DFT results

Compound; Space group; Method; Lattice constant a [Å]; Lattice constant c [Å]; lab value
AlNiY; P-62m, no. 189; PBE+D3; 6.944; 3.801; a = 7.039 Å (single crystal, single-crystal X-ray diffraction)